DFT results

formula; symmetry; system; theory; remark; result; expt.
Sc5SnBi4; I4/m; (100) surface, t_film = 9.4 Å; MACE-MPA-0 (machine-learned potential); -; surface energy σ 0.69 J/m²; -
SrAu2Al2; P4/nmm; (100) surface, t_film = 4.4 Å; HSE06 hybrid DFT; -; WF 3.33 eV; -
CoRhNi4Si6; I4/mmm; -; HSE06 hybrid DFT; -; mean density of states in a window of roughly ±0.4 eV centred on E_F 0.313 states/eV per atom; -
ScAuGa; P63/mmc; (11-20) surface, 8.8 Å film; WC; -; mean density of states in a window of roughly ±0.2 eV centred on E_F 0.678 states/eV per atom; -
Pd8PtTe6; Cm; close dopant pair; r2SCAN meta-GGA; -; "mean density of states in a window of roughly ±0.4 eV centred on E_F 0.530 states/eV per atom; pairwise interaction energy ΔE_int (positive = repulsive) 0.111 eV"; -
HfTiZnN; Cmcm; -; r2SCAN meta-GGA; -; formation energy from the elements -1.18 eV atom⁻¹; -
MgHfSn2; R-3m; (10-10) surface, t_film = 5.7 Å; HSE06 hybrid DFT; -; WF 3.82 eV; -
Zr4SiGe7; Cm; -; r2SCAN+SOC; -; "mean density of states in a window of roughly ±0.4 eV centred on E_F 0.292 states/eV per atom; mixing enthalpy with respect to Cmcm ZrSi2 and Cmcm ZrGe2 5.874 meV/atom"; -
ReSTe; F-43m; Cu replacing Re, 1 of 16 replaced; AM05; -; calculated energy gap between occupied and unoccupied states 0.000 eV; -
TiTa3Co7Cu; P3m1; neutral Co-on-Ta antisite (next to 12 Co, 3 Ta and 1 Ti), 36-atom cell; r2SCAN meta-GGA; doubtful; "mean outward displacement of first-shell atoms from the defect site -0.043 Å; maximum atomic displacement in the host lattice 0.174 Å"; -
PdTeI; P42/mmc; (001) surface, t_film = 8.4 Å; rMS-RPBEl; -; mean density of states in a window of roughly ±0.2 eV centred on E_F 0.560 states/eV per atom; -
CaZnAsCl; -; S replacing Cl in a sheet, 1 of 8 replaced; PET-OMat-S (machine-learned potential); -; energy of substitution 1.98 eV; -
Sn3AsTe2; -; film with its surfaces parallel to the (110) planes, about 12 Å thick, orientation given in the ordered crystal's axes, with lead in place of the outermost tin; HSE12s; doubtful: this k-mesh is coarse for a metal; WF 4.37 eV; -
Ti3MoCo2Cu2; P4mm; neutral missing Co atom, 32-atom simulation cell; r2SCAN meta-GGA; -; mean density of states in a window of roughly ±0.4 eV centred on E_F 0.655 states/eV per atom; -
monoclinic LaTaO4; -; Sr replacing La, 1 of 4 replaced; r2SCAN meta-GGA; -; "lattice parameter a 7.633 Å; lattice parameter b 5.644 Å; length of lattice vector c 7.833 Å; doped-site bond distance d_avg, averaged over the 8 nearest neighbours 2.613 Å; per-atom volume change ΔV/V_0 0.634 %"; -
SnGe5Se5Te; P3m1; neutral missing Sn atom, relative to the pure elements, supercell of 48 atoms; HSE06 hybrid DFT; doubtful: it includes the strain energy of another functional's geometry; ΔE_f 0.07 eV; -
TaNbN; P-3m1; neutral missing N atom (next to 6 Ta), 24-atom simulation cell; GGA-PBEsol; -; mean density of states in a window of roughly ±0.4 eV centred on E_F 0.532 states/eV per atom; -
RuO3; P6322; (11-20) surface, t_film = 11.8 Å; HSE12; -; calculated bandgap energy 0.00 eV; -
FeAs; -; film with its surfaces parallel to the (001) planes, roughly 9 Å in thickness, outermost As sites occupied by P; GGA-PBEsol; -; "mean nearest-neighbour (NN) spacing 2.265 Å; geometric thickness (center to center of the outermost atoms) 7.585 Å; nearest-neighbour separation between a substitutional atom and the host film 2.212 Å"; -
SrZrPt2; P4/mmm; (110) surface, 9.6 Å film; GGA-PBEsol; -; WF 3.05 eV; -
Fe9PtNi2; P4/mmm; -; r2SCAN meta-GGA; -; "mean density of states in a window of roughly ±0.4 eV centred on E_F 0.667 states/eV per atom; degree of spin polarisation around E_F -61.32 %; max. atomic spin moment m_s 2.974 μB"; -
BeAg2SnSe4; I-4; -; r2SCAN+rVV10; doubtful: it includes the strain energy of another functional's geometry; formation energy from the elements -0.43 eV atom⁻¹; -
half-Heusler ScNiBi; F-43m; (110) surface, 6.5 Å film; DFT-LDA; doubtful: it includes the strain energy of another functional's geometry; surface energy σ 1.49 J/m²; -
Ag6Cu; R-3; -; r2SCAN+rVV10; -; mean atomic volume 16.2 A^3/atom; -
CaPdF4; I4/mcm; Sc replacing Ca, 1 of 4 replaced; GGA-PBEsol; -; energy of substitution -0.23 eV; -
Sc4CS3; I4/mmm; Cl replacing S (site 2 of 2), 1 of 12 replaced; PET-MAD-S 1.6 (machine-learned potential); -; energy of substitution 1.51 eV; -
orthorhombic perovskite CaTiO3; -; Sc replacing Ca, 1 of 8 replaced; HSE06 hybrid DFT; -; "calculated largest eigenvalue gap in the neighborhood of the Fermi level 3.943 eV; calculated energy gap between occupied and unoccupied states 0.000 eV"; undoped CaTiO3 (Pnma): band gap 3.2 eV (powder, 295 K, UV-vis absorption)
SrLa5Au6; Cmmm; -; MACE-MPA-0 (machine-learned potential); -; minimum optical phonon frequency ω_min at the Γ point (imaginary modes negative) 25.92 cm^-1; -
MgTiGa2; P4/mmm; -; MS-B86bl; -; mean density of states in a window of roughly ±0.4 eV centred on E_F 0.412 states/eV per atom; -
LiNb3O8; P21/c; -; r2SCAN meta-GGA; -; ε(0) 34.6; static permittivity 34
Cs2ZnPo2; C2/c; Al replacing Zn, 1 of 6 replaced; HSE06 hybrid DFT; doubtful; "M_tot per cell 0.500 μB; max. atomic spin moment m_s 0.092 μB"; -
Sc4AsSe4; I4/m; -; HISS; -; calculated bandgap energy 0.00 eV; -